Calculated properties

[SevenNet-l3i5 (machine-learned potential)] ZnS (P63/mmc): mean atomic volume = 16.8 Å^3/atom; vs expt.: ZnS (10-layer polytype, P63mc): volume 19.76 Å³/atom (diffraction)